| Crystal | Space group | System | measured | Method | Remark | Computed energy gap [eV] |
|---|---|---|---|---|---|---|
| Zr4PtCu | I422 | - | - | r2SCAN meta-GGA | - | 0.0 |
| MnCr2O4 | Fd-3m | - | band gap 2.5 eV (single crystal, 10 K, optical conductivity onset from reflectivity) | HSE06 hybrid DFT | - | 3.9 |
| tetragonal Rb₂K₂OI₂ | I4/mmm | - | - | HSE06 hybrid DFT | - | 2.4 |
| orthorhombic ScHf | Pmma | - | - | r2SCAN meta-GGA | - | 0.0 |
| triclinic Y₃₆TaW₅O₇₂ | P-1 | - | - | HSE06 hybrid DFT | - | 0.0 |
| rhombohedral SrCeN₂ | R-3m | - | - | HSE06 hybrid DFT | - | 2.1 |
| Ag2HgSiTeS3 | Cm | - | - | DD-r2SCANH with spin-orbit coupling | - | 1.2 |
| CsTaN2 | I-42d | - | CsTaN2 (Fd-3m): band gap 2.2 eV (powder, diffuse reflectance) | r2SCAN+rVV10 | - | 2.6 |
| monoclinic Ta₃O₆N | Cm | - | - | G0W0 with spin-orbit coupling | - | 3.6 |
| tetragonal Ba₂HfS₄ | I4/mmm | - | - | r2SCAN+rVV10 | - | 1.1 |
| rock-salt dysprosium monoselenide | - | - | - | r2SCAN meta-GGA | 4f levels left out | 0.0 |
| alpha-quartz beryllium fluoride | - | - | - | r2SCAN meta-GGA | - | 9.4 |
| tetragonal Ag₂AlBSe₄ | I-4 | - | - | HSE06 hybrid DFT | - | 2.4 |
| ZnGaGeAs3 | P2221 | - | - | r2SCAN meta-GGA | - | 0.6 |
| monoclinic Hf₃₆AgGe₁₂N₁₂ | Pm | no spin | - | r2SCAN meta-GGA | - | 0.0 |
| NiAs-type VP | P63/mmc | no spin | - | r2SCAN+rVV10 | - | 0.0 |
| orthorhombic SrTb₂O₄ | Pnma | - | - | HSE06 hybrid DFT | 4f levels left out | 5.2 |
| orthorhombic Sc₂CoCuSn₂ | Pmc2₁ | - | - | r2SCAN meta-GGA | - | 0.0 |
| hexagonal Ti₂Fe₃Si | P6₃/mmc | - | - | r2SCAN meta-GGA | - | 0.0 |
| HfNb4Sb4 | I4/m | - | - | r2SCAN meta-GGA | - | 0.0 |
| triclinic MoO(SO₄) | P-1 | - | - | HSE06 hybrid DFT | - | 2.2 |
| orthorhombic VO (vanadium monoxide) | Pmmn | - | - | r2SCAN+U | - | 2.3 |
| BiAlTeO6 | P-31c | - | - | HSE06 hybrid DFT | - | 3.8 |
| BiTeCl | P63mc | - | band gap 0.7 eV (polar hexagonal layered, optical spectroscopy) | HSE06+D3 | - | 1.7 |
| tetragonal CuMg₃₀AlO₃₂ | P4/mmm | - | - | TASK | - | 3.0 |
| triclinic (H₃O)₄PtHfF₁₂ | P-1 | - | - | HSE06 hybrid DFT | - | 5.0 |
| Rh2O3 | R-3c | - | band gap 1.4 eV (I) | DD-RSH-CAM with spin-orbit coupling | - | 2.6 |
| ScCoB2 | Pnma | - | - | r2SCAN meta-GGA | - | 0.0 |
| triclinic Gd₃CuO₆ | P-1 | - | - | r2SCAN+U | - | 0.9 |
| orthorhombic CaZnSnS₄ | Fdd2 | - | - | HSE06 hybrid DFT | - | 3.2 |
| Be2SnGeAs4 | I-4 | - | - | HSE06 hybrid DFT | - | 1.3 |
| Cs2HgNiCl6 | I4/mmm | - | - | HSE06 hybrid DFT | - | 1.9 |